According to HSE06+BSE, Lu₆TeO₁₂ (R3̄) has a real part of the complex refractive index at 589 nm with excitonic effects of 1.988.
At the r²SCAN level, BaCa₄Zn (P4/mmm) shows a density of states within about 0.4 eV of the Fermi energy of 1.077 states/eV per atom.
At the r²SCAN level, Ag_Au[0] (next to 6 Ag, 4 Au and 2 Ga) in Au₅Ag₆Ga (C2/m) (36-atom supercell, referenced to the pure elements) shows an E_form of 0.0 eV.
At the optB88-vdW level, Zn_Au (site 4 of 4) in Ba₂Au₅As₃ (C222) (1/15 substitution) (remark: doubtful: it includes the strain energy of another functional's geometry) shows a ΔE_sub of -0.2 eV.
According to r²SCAN, Ga_P[0] (site 1 of 3) in In₃Ga₂P₅ (Imm2) (cell size N_atoms = 30) (remark: doubtful) has a computed widest gap in the density of states around EF of 0.327 eV.
According to WC, K₂HOBr (100) (P2₁/m) (12.6 Å thick layer) has an IP of 4.5 eV.
At the BEEF-vdW level, the (100) surface of FeTi2Si2 (P4/mbm) (9.0 Å film) (remark: doubtful) shows a density of states within about 0.2 eV of the Fermi energy of 0.744 states/eV per atom, a spin polarisation in the vicinity of the Fermi level of -10.21 % and a largest atomic spin magnetic moment of 1.951 Bohr magnetons.
According to MACE-MPA-0 (machine-learned potential), La₂Hf₂O₅Se₂ (101) (I4/mmm) (8.0 Å thick layer) has a surface energy σ of 0.9 J/m2.
According to SCAN, SrCa₄MgO₆ (C2/m) (remark: doubtful: it includes the strain energy of another functional's geometry) has an enthalpy of mixing ΔH_mix from the C2/m end members SrCa₅O₆ and SrMg₅O₆ of 40.08 meV atom⁻¹.
According to vdW-DF2, Rb₅Cl₄I (100) (C2/m) (6.8 Å thick layer) has a computed band gap Eg of 2.6 eV.
According to PET-MAD-S 1.6 (machine-learned potential), Mg₄Cd₄S₄TeSe₃ (I4/mmm) has an average volume per atom of 21 A^3/atom.
According to HSE, Hᵢ[0] in ZrRh₈Sb₂ (Immm) (33-atom supercell, referenced to the pure elements) (remark: doubtful: it includes the strain energy of another functional's geometry) has an E_form of -0.5 eV.
According to mBEEF, Al_Ga (next to 4 As) in In₂GaAs₂Sb (Pmm2) (1/4 substitution) (remark: doubtful: it includes the strain energy of another functional's geometry) has a ΔE_sub of -0.5 eV.
At the r²SCAN level, Sr_Ba in BaMgLaRuO₆ (I4̄) (1/4 substitution) (remark: not the ground state) shows a ΔE_sub of -0.3 eV.
At the r²SCAN level, NiSiO₃ (001) (C2/c) (4.9 Å thick layer) (remark: doubtful: the cells may differ in a second way, such as a distortion that only some of them made, so their differences needn't come from the stated change) shows an EA of 5.1 eV.
According to GGA-PBEsol, CuV₂O₆ (P1̄) has a largest atomic spin magnetic moment of 0.562 Bohr magnetons. In the lab, it shows an ordered moment of 0.72 μB (for Cu, assuming one of two possible magnetic structures, extrapolated to 0 K, by neutron diffraction, on a powder).
At the HSE06+D3(BJ) level, an isolated sheet of VPt₃S₃Se₅ (Cm) (1 monolayer) (remark: doubtful: this k-mesh is coarse for a metal) shows an EA of 5.0 eV.
According to GGA-PBEsol, MnRhCoGa (F4̄3m) has a K0 of 215 GPa.
At the HSE level, HgSnBi₂ (112̄0) (R3̄m) (8.8 Å thick layer) shows a density of states within about 0.2 eV of the Fermi energy of 0.512 states/eV per atom.
At the SCAN+rVV10 level, Hg_Ga in RuIr₆Ga (P4/mmm) (1/4 substitution) shows a density of states within about 0.4 eV of the Fermi energy of 0.683 states/eV per atom.
According to r²SCAN, the (110) surface of ScCo (Pm-3m) (6.5 Å film) has a largest atomic spin magnetic moment of 1.445 Bohr magnetons.
According to GGA-PBEsol, Ga₃BP₄ (Amm2) has a formation enthalpy of -0.2 eV/atom.
At the HSE level, Ag_Zn[0] (next to 12 Zn) in HfAgZn₁₄ (Amm2) (cell size N_atoms = 32) shows a density of states within about 0.4 eV of the Fermi energy of 0.241 states/eV per atom.
At the N12-SX level, In₃Al₂PAs₄ (100) (Imm2) (4.1 Å thick layer) shows an EA of 3.2 eV.
According to r²SCAN, ScIn2AlN4 (R3m) has an average volume per atom of 11 A^3/atom.
At the optPBE-vdW level, SrZnGa₂ (001) (Cmcm) (13.4 Å thick layer) shows a workfunction of 2.5 eV.
According to HSE, V_Mg[0] (next to 2 Cu and 10 Mg) in Mg₁₄NbCu (P6̄m2) (48-atom supercell, referenced to the pure elements) (remark: doubtful: it includes the strain energy of another functional's geometry) has an E_form of 0.7 eV.
According to GGA-PBEsol, CaCu4As2 (R-3m) has a density of states within about 0.4 eV of the Fermi energy of 0.228 states/eV per atom.
According to PET-OMAD-S (machine-learned potential), SrTiSb₂ (R3̄m) (remark: without LO-TO splitting) has a top zone-centre optical mode of 216 1/cm.
At the r²SCAN+rVV10 level, V₂CuGa (010) (P2₁/m) (6.2 Å thick layer) shows a workfunction of 4.1 eV.
At the HISS level, wolframite-type MgMoO₄ (001) (9.8 Å thick layer) shows a computed Eg (direct) of 5.398 eV. Measurements on bulk MgMoO4 (C2/m) find a band gap of 4.97 eV (single crystal, optical absorption edge).
According to r²SCAN, Zn_Te[0] in La₅Zn₂Te (I4/mcm) (cell size N_atoms = 32) has an average displacement of first-nearest-neighbor atoms away from the defect site of -0.087 Å and a largest displacement of a host atom of 0.246 Å.